Calculated properties

crystal & space group & system & theory & remark & result & measured \\
\hline
Ag5Cu & Amm2 & (010) surface, 8.4 Å film & DFT (PBEsol) & - & specific surface energy 1.18 J/m² & - \\
orthorhombic VIr(100) surface & - & 5.8 Å film & HSE06 hybrid DFT & - & vacuum work function 4.51 eV & - \\
β-Na2ThF6 & - & (10-10) surface plane, 20.7 Å thin film & r2SCAN+SOC & - & ionization energy 8.19 eV & - \\
Mg$_{4}$Ag$_{3}$Sn & R$\bar{3}$m & - & MACE-MPA-0 (machine-learned potential) & - & incompressibility 50 GPa & - \\
YRu$_{6}$P$_{4}$ & P$\bar{6}$m2 & neutral phosphorus vacancy (VP) (9-fold site), 33-atom cell & DFT (PBEsol) & - & DOS within ~0.4 eV of E$_{F}$ 0.714 states/eV per atom & - \\
K$_{2}$MgCl$_{2}$I$_{2}$ & I4/mmm & tellurium at the chlorine position (TeCl), 1 in 10 & r2SCAN+rVV10 & doubtful: it includes the strain energy of another functional's geometry & substitution energy E$_{sub}$ 3.76 eV & - \\
In$_{2}$Al$_{4}$As$_{3}$Sb$_{3}$ & P1 & tin at the arsenic position (SnAs) (next to 3 Al and 1 In), 1 in 6 & DFT (PBEsol) & - & substitution energy E$_{sub}$ 1.32 eV & - \\
Pd$_{6}$CuIn$_{5}$ & C2/m & neutral copper on the indium site (CuIn) (site 1 of 3), 24-atom cell, from the pure elements & HSE06 hybrid DFT & doubtful: it includes the strain energy of another functional's geometry & ΔE$_{f}$ 0.86 eV & - \\
MgZnSiO$_{4}$ & Pmc2$_{1}$ & - & DD-r2SCANH & - & theoretical widest DOS gap near the Fermi level E$_{F}$ 7.093 eV; theoretical energy gap between occupied and unoccupied states 7.093 eV & - \\
SrAs$_{3}$ & C2/m & phosphorus at the arsenic position (PAs) (3-fold site), 1 in 48 & r2SCAN meta-GGA & - & DOS within ~0.4 eV of E$_{F}$ 0.087 states/eV per atom & - \\
Al$_{5}$P$_{3}$As$_{2}$ & C2 & neutral phosphorus vacancy (VP) (site 2 of 2), 30-atom cell & r2SCAN meta-GGA & - & total spin moment per cell 1 Bohr magnetons; largest on-site spin moment 0.070 Bohr magnetons & - \\
Zr$_{8}$C$_{3}$N$_{2}$ & C2/m & neutral carbon self-interstitial ($\mathrm{C_{i}}$), 26-atom cell, from the pure elements & GAM & doubtful: it includes the strain energy of another functional's geometry & ΔE$_{f}$ -0.68 eV & - \\
CuInSn$_{2}$ & P4/mmm & neutral copper vacancy (VCu), 32-atom cell & r2SCAN+D3(BJ) & - & DOS within ~0.4 eV of E$_{F}$ 0.378 states/eV per atom & - \\
AlVO$_{4}$ & Cmcm & - & DFT (PBEsol) & - & mean atomic volume 10.8 Å^3/atom & - \\
NbSnTe$_{3}$Se & Pm & - & HSE06+D3(BJ) & - & theoretical E$_{gap}$ 0.00 eV & - \\
face-centered cubic Au & - & substitutional arsenic atom (AsAu), 1 in 27 & DFT-LDA & - & DOS within ~0.4 eV of E$_{F}$ 0.238 states/eV per atom & - \\
PtPdNi$_{2}$(11$\bar{2}$0) surface & R$\bar{3}$m & 5.3 Å film & DFT (PBEsol) & - & DOS within ~0.2 eV of E$_{F}$ 1.900 states/eV per atom; DOS spin polarization near E$_{F}$ -53.38 %; largest on-site spin moment 0.861 Bohr magnetons & - \\
Sn2Ge3SiN8 & R3m & neutral Sn vacancy (6-fold site), 28-atom cell, from the pure elements & r2SCAN meta-GGA & - & ΔE$_{f}$ 6.67 eV & - \\
CsAg$_{3}$Br$_{6}$ & P1 & neutral bromine vacancy (VBr) (site 6 of 6), 30-atom cell, from the pure elements & DFT (PBEsol) & - & ΔE$_{f}$ 0.51 eV & - \\
MgPdNiIn & F$\bar{4}$3m & copper at the palladium position (CuPd), 12.5% Cu & r2SCAN meta-GGA & - & DOS within ~0.4 eV of E$_{F}$ 0.477 states/eV per atom & - \\
SnGe4Te5 & Cm & (010) surface, 4.2 Å film & DFT (PBEsol) & - & specific surface energy 0.29 J/m² & - \\
BaCaSb & P4/nmm & (001) surface, 17.6 Å film & r2SCAN meta-GGA & - & specific surface energy 0.28 J/m² & - \\
beta-InSe & P63/mmc & Re substituting for Se, 6.25% Re & r2SCAN+rVV10 & - & theoretical widest DOS gap near the Fermi level E$_{F}$ 0.439 eV; theoretical energy gap between occupied and unoccupied states 0.439 eV & InSe (P63/mmc): band gap = 1.34 eV (as the energy of the lowest free exciton, at 17 K, by optical absorption, on a single crystal) \\
Hf$_{2}$Ir & Fd$\bar{3}$m & titanium at the hafnium position (TiHf) (6-fold site), 1 in 16 & HSE06 hybrid DFT & - & DOS within ~0.4 eV of E$_{F}$ 0.634 states/eV per atom & - \\